DFT results

compound; space group; case; functional; remark; result; measured
Ge₅SSe₄; Immm, no. 71; -; PET-MAD-S 1.6 (machine-learned potential); -; lowest Γ-point phonon frequency excluding acoustic modes (imaginary reported as negative) -143.1 1/cm; -
MoW₂Zr; P2/m, no. 10; +1.5% shear deformation between [001] and [010]; DFT (LDA); -; calculated band gap 0.00 eV; -
Cd₃SeTe₂; Cm, no. 8; [001] axis strained uniaxially by -0.5%; bond-order (force field); -; V/N 31.7 Å3/atom; -
PtSnS₃Se; Ima2, no. 46; -; SevenNet-0 (machine-learned potential); -; "Hill shear modulus 13.44 GPa; aggregate Young's modulus Y (VRH) 34.40 GPa; ν_VRH 0.280; polycrystalline longitudinal sound velocity 2.791 km/s; aggregate shear-wave velocity VS 1.543 km/s; Debye temperature (elastic) 177.5 K"; -
BaHgGeSe4; Ama2; -; LAK; -; directionally averaged hole effective mass (harmonic mean) 0.802 m0; -
w-boron nitride; P6₃mc, no. 186; [0001] axis strained uniaxially by +1.5%; DFT (r2SCAN); -; "directionally averaged hole effective mass (harmonic mean) 0.661 m0; energy difference ΔE with respect to the unstrained lattice 4.211 meV/atom; applied uniaxial stress (σ > 0 for tension) 14.96 GPa"; -
CuAu-ordered GaAlAs₂; P4̄m2, no. 115; -; DFT-PBE; -; lowest Γ-point phonon frequency excluding acoustic modes (imaginary reported as negative) 86.28 1/cm; -
silver tantalate (AgTaO₃); R3̄c, no. 167; [0001] axis strained uniaxially by +0.75%; DFT (LDA); -; CBM effective mass 0.44 m0; -
Ru₇Ti₂Ta₅; P4/mmm, no. 123; -; DFT-PBEsol; -; "length of lattice vector a 3.044 Å; c-axis length 22.82 Å; volumetric mass density 13.41 g/cm^3; mean NN distance 2.674 Å; minimum distance from Ta to its nearest neighbors 2.664 Å; maximum distance from Ta to its first-shell neighbors 3.378 Å"; -
Zn₅AuAgMg₅; Pm, no. 6; biaxially strained by -1.5% in the (010) plane; DFT-PBEsol; -; "energy difference ΔE with respect to the unstrained lattice 1.565 meV/atom; average in-plane stress (σxx + σyy)/2 (tensile > 0) -0.980 GPa"; -
GaInTe₂; I222, no. 23; -4.5% equibiaxial strain in (001), other strain components zero; PET-MAD-S 1.6 (machine-learned potential); without LO-TO splitting; highest Γ-point phonon frequency 219 1/cm; -
GaInO₃; R32, no. 155; -; GW (G0W0@PBE); -; calculated band gap 2.59 eV; GaInO3 (β-Ga2O3 type, C2/m): band gap 3.3 eV (approximate)
Sn₃Si₇; R3m, no. 160; -; DFT-PBEsol; -; lowest Γ-point phonon frequency excluding acoustic modes (imaginary reported as negative) 41.18 1/cm; -
CoIr; R3̄m, no. 166; [112̄0] axis strained uniaxially by +1.6%; r2SCAN+rVV10; not the ground state; "density of states N(E) averaged over approximately EF ± 0.2 eV 1.117 states/eV per atom; mean Fermi velocity ⟨vF⟩ 3.978 10⁵ m/s; spin polarization near the Fermi level -48.88 %; maximum site-projected spin moment 2.119 μB"; -
GdGa2Al; R-3m; -; PBE+U; -; ΔHf -0.49 eV/atom; -
Al5P2As2Sb; I-4m2; -; DFT-PBEsol; without LO-TO splitting; highest Γ-point phonon frequency 423 1/cm; -
Ga₅AlP₆; Cm, no. 8; biaxially strained by -1% in the (100) plane; PET-OMAD-S (machine-learned potential); -; V/N 19.9 Å3/atom; -
PtW₃Si₅; Imm2, no. 44; -; SevenNet-0 (machine-learned potential); -; ΔHf -0.43 eV/atom; -
Na2TaNbO6; R3; +2% biaxial strain in the (0001) plane; DFT-PBE; -; CBM effective mass 0.75 m0; -
LiAsCr4O8; I-4m2; -1% biaxial strain in the (001) plane; PET-OMat-S (machine-learned potential); -; V/N 11.1 Å3/atom; -
Zn₉Cd; Amm2, no. 38; pressure: 2.5 GPa; DFT (LDA); -; density of states N(E) averaged over approximately EF ± 0.2 eV 0.225 states/eV per atom; -
4H-tin(IV) selenide; -; biaxially strained by -3% in the (0001) plane; PBE+D3(BJ); -; V/N 24.7 Å3/atom; unstrained SnSe2 (P-3m1): volume 25.74 Å³/atom (diffraction)
GeSb2Se4; I-4m2; -; DFT-PBEsol; -; V/N 25.4 Å3/atom; -
IrMgAs₂; R3m, no. 160; -; DFT-PBE; -; "length of lattice vector a 4.066 Å; c-axis length 20.09 Å; volumetric mass density 6.344 g/cm^3; mean NN distance 2.426 Å; minimum distance from Ir to its nearest neighbors 2.357 Å; maximum distance from Ir to its first-shell neighbors 2.408 Å"; -